First-principles data

DFT (LDA) predicts that Zr<sub>2</sub>BC<sub>2</sub> (No. 69) has a D(E) averaged from about 0.4 eV below to about 0.4 eV above E<sub>F</sub> of 0.326 states/eV per atom. DFT-PBEsol gives WSSe (P-6m2) a theoretical widest band gap in the vicinity of the Fermi level of 0.538 eV and a theoretical E<sub>LUMO</sub> − E<sub>HOMO</sub> of 0.538 eV. As measured, WSSe (P3m1) has an optical gap of 1.89 eV (film, 1 layer, 4 K, reflectance contrast and photoluminescence). DFT-PBEsol predicts that N substituting for O (6-fold site) in Na3In2CoO6 (C2/m) (5.56% N) has a theoretical widest band gap in the vicinity of the Fermi level of 0.680 eV and a theoretical E<sub>LUMO</sub> − E<sub>HOMO</sub> of 0.156 eV. DFT-PBE gives the TiRuO<sub>4</sub>(010) surface (No. 65) (10.0-Å-thick slab) a net magnetic moment μ of 0.25 μB per atom.